Simulation summary

PBE run on HfZrN₂ (hafnium zirconium nitride) (space group P4/nmm) finished: a-axis length = 3.227 Å, c-axis lattice parameter = 9.142 Å, crystal density = 10.39 g/cm³, average nearest-neighbour interatomic distance = 2.259 Å, shortest Hf–neighbor distance in the first coordination shell = 2.244 Å, distance from hafnium to the furthest atom in its first coordination sphere = 2.282 Å
r2SCAN run on intermetallic Hf₅Ga₃ (space group P6₃/mcm), -1.2% biaxial strain in the (0001) plane finished: a-axis length = 7.848 Å, c-axis lattice parameter = 5.716 Å, crystal density = 12.00 g/cm³, average nearest-neighbour interatomic distance = 2.726 Å, shortest Ga–neighbor distance in the first coordination shell = 2.700 Å, distance from gallium to the furthest atom in its first coordination sphere = 3.309 Å [expt.: unstrained Hf5Ga3 (P63/mcm): a = 7.962, c = 5.677 Å (diffraction)]
PBE run on FeCoB2 (space group Pmc21), +0.8% uniaxial strain along [001] finished: a-axis length = 2.997 Å, cell parameter along the b axis = 3.941 Å, c-axis lattice parameter = 5.333 Å, crystal density = 7.192 g/cm³, average nearest-neighbour interatomic distance = 1.957 Å, shortest Co–neighbor distance in the first coordination shell = 2.093 Å
PBEsol run on Rb₄TiPtBr₁₂ (rubidium titanium platinum bromide) (space group P3̄m1), +1.6% biaxial strain in the (0001) plane finished: a-axis length = 7.375 Å, c-axis lattice parameter = 12.60 Å, crystal density = 4.318 g/cm³, average nearest-neighbour interatomic distance = 2.725 Å, shortest Br–neighbor distance in the first coordination shell = 2.475 Å, distance from bromine to the furthest atom in its first coordination sphere = 2.506 Å
PBEsol run on SiO2 (space group P41212), at 4 GPa finished: a-axis length = 4.740 Å, c-axis lattice parameter = 6.431 Å, crystal density = 2.762 g/cm³ [expt.: SiO2 (P41212) at ambient pressure: a = 4.957, c = 6.89 Å (10 K, diffraction); SiO2 (phase not stated) at ambient pressure: density = 2.6 g/cm³ (298 K)]
r2SCAN run on TaNbV₂O₁₀ (tantalum niobium vanadium oxide) (space group Pm) finished: a-axis length = 3.974 Å, cell parameter along the b axis = 3.713 Å, c-axis lattice parameter = 12.35 Å, crystal density = 4.883 g/cm³, average nearest-neighbour interatomic distance = 1.768 Å, β (conventional cell) = 90.02 °
PBE+U run on Ba4Fe6WO16 (space group C2) finished: a-axis length = 14.34 Å, cell parameter along the b axis = 10.28 Å, c-axis lattice parameter = 10.14 Å, β (conventional cell) = 134.9 °
PBE+D3(BJ) run on tetradymite-type Sb₂SeTe₂, -1.6% biaxial strain in the (0001) plane finished: a-axis length = 4.120 Å, c-axis lattice parameter = 29.83 Å, crystal density = 6.564 g/cm³, average nearest-neighbour interatomic distance = 2.971 Å, shortest Se–neighbor distance in the first coordination shell = 2.979 Å, distance from selenium to the furthest atom in its first coordination sphere = 2.979 Å [expt.: unstrained Sb2SeTe2 (tetradymite type, R-3m): a = 4.188, c = 29.937 Å]